{"compound": "monoclinic CsLiCd3O4", "space_group": "#12", "method": "r²SCAN", "high-frequency dielectric constant ε∞ (r2SCAN)": 4.57}
{"compound": "orthorhombic LiLuO2", "space_group": "#62", "method": "r²SCAN", "high-frequency dielectric constant ε∞ (r2SCAN)": 3.61}
{"compound": "orthorhombic CsLi2Br3", "space_group": "#71", "method": "r²SCAN", "high-frequency dielectric constant ε∞ (r2SCAN)": 2.89}
{"compound": "monoclinic TlBSe3", "space_group": "#9", "method": "r²SCAN", "high-frequency dielectric constant ε∞ (r2SCAN)": 7.21}
{"compound": "hexagonal Na4Cu6O5", "space_group": "#190", "method": "r²SCAN", "high-frequency dielectric constant ε∞ (r2SCAN)": 5.49}
{"compound": "cubic BaSnO3", "method": "r²SCAN", "high-frequency dielectric constant ε∞ (r2SCAN)": 4.31, "expt.": "electronic permittivity = 4.3 (cubic perovskite, single crystal, 300 K, spectroscopic ellipsometry)"}
{"compound": "rhombohedral ThP2O7", "space_group": "#148", "method": "r²SCAN", "high-frequency dielectric constant ε∞ (r2SCAN)": 2.38}
{"compound": "rhombohedral LuBr3", "space_group": "#148", "method": "r²SCAN", "high-frequency dielectric constant ε∞ (r2SCAN)": 3.47}
{"compound": "rhombohedral ZnAl3TiN5", "space_group": "#160", "method": "r²SCAN", "high-frequency dielectric constant ε∞ (r2SCAN)": 6.63}
{"compound": "double perovskite Ba2CaTeO6", "method": "r²SCAN", "high-frequency dielectric constant ε∞ (r2SCAN)": 3.69}
{"compound": "tetragonal Ba2HfO4", "space_group": "#139", "method": "r²SCAN", "high-frequency dielectric constant ε∞ (r2SCAN)": 4.07}
{"compound": "trigonal PbTh2O4F2", "space_group": "#164", "method": "r²SCAN", "high-frequency dielectric constant ε∞ (r2SCAN)": 4.08}